Calculated properties

rock-salt TiN (Fm-3m) / DFT (r2SCAN) / volume: 9.5 Å³ per atom; vs measured: volume 9.49 Å³/atom (diffraction)
LaGe2TaO8 (I-4m2) / DFT-PBEsol / volume: 12.6 Å³ per atom